Crystal & Space group & System & Theory & Remark & Result & lab value \\
\hline
ordered Sc0.5In0.5N & R-3m & under biaxial strain of -1.6% in the (0001) plane & DFT-PBEsol & - & lattice parameter a 3.197 Å; c 15.69 Å; density 6.737 g/cm³; mean NN distance 2.243 Å; smallest first-neighbour distance of indium 2.302 Å; longest center-to-vertex distance in the In coordination polyhedron 2.302 Å & - \\
ordered W0.5Mo0.5O3 & P2_1 & - & HSE06@PBE & - & computed direct gap E_g,dir 2.896 eV & - \\
MoSeS & P-3m1 & under biaxial strain of +2.4% in the (0001) plane & PBE+D3(BJ) & - & atomic volume 19.2 Å3/atom & - \\
AlIrRuTi & P4mm & P = 6 GPa & DFT-PBEsol & - & volume change -2.350 % & - \\
NiCo3RuSi10 & Imm2 & - & LAK & - & computed energy gap 0.00 eV & - \\
ordered In0.5Al0.5Sb & P-4m2 & P = 8 GPa & r2SCAN+D3(BJ) & without LO-TO splitting & top zone-centre optical mode 360 cm^-1 & - \\
pyrite-type PdS2 & Pa-3 & - & r2SCAN+SOC & - & mean density of states in a window of roughly ±0.4 eV centred on E_F 0.546 states/eV per atom & - \\
Sn2Li2O5 & Ccc2 & under uniaxial strain of +0.5% in the [010] direction & MACE-MPA-0 (machine-learned potential) & - & strain energy per atom 0.075 meV per atom; applied uniaxial stress (σ > 0 for tension) 0.308 GPa & - \\
CaSi & Cmcm & at the lattice parameters of SrSi & DFT-PBE & - & mean density of states in a window of roughly ±0.2 eV centred on E_F 0.453 states/eV per atom; mean Fermi velocity ⟨v_F⟩ 3.755 10⁵ m/s & - \\
ordered Cs0.5Li1.5S & P-3m1 & under biaxial strain of +1% in the (0001) plane & r2SCAN+SOC & - & electron effective mass 0.44 mₑ & - \\
double perovskite Ba2MnWO6 & Fm-3m & - & DFT-PBEsol & - & largest local magnetic moment (spin contribution) 4.359 μ_B & ordered moment 4.5 μB (cubic double perovskite, for Mn, 2 K, neutron powder diffraction) \\
Al2GaN3 & P3m1 & under biaxial strain of -2% in the (0001) plane & DFT (LDA) & - & electron effective mass 0.31 mₑ & - \\
Ti2YbLaO6 & P4/mmm & - & MACE-MPA-0 (machine-learned potential) & - & Hill shear modulus 80.59 GPa; VRH-averaged elastic modulus E 210.9 GPa; C11 333.7 GPa; C12 112.7 GPa; C13 111.7 GPa; C33 315.3 GPa & - \\
Ge & - & sheet & GFN1-xTB (tight binding) & - & mean density of states in a window of roughly ±0.2 eV centred on E_F 0.086 states/eV per atom; in-plane ⟨Y_2D⟩ 48.42 N/m & - \\
Ru2FeV & Fm-3m & on the lattice of Ru2FeSn & DFT-PBEsol & - & mean density of states in a window of roughly ±0.2 eV centred on E_F 0.712 states/eV per atom; mean Fermi velocity ⟨v_F⟩ 2.895 10⁵ m/s; spin polarization around the Fermi energy -13.22 %; Hill shear modulus 79.24 GPa; VRH-averaged elastic modulus E 201.5 GPa; C11 244.7 GPa & - \\
Mn2YBaO5 & P4/mmm & under uniaxial strain of -1.2% in the [001] direction & BLYP & not the ground state & total magnetic moment per atom 0.82 μB per atom & unstrained Mn2YBaO5 (P4/nmm): saturation moment per atom 0.1056 μB (powder, magnetization) \\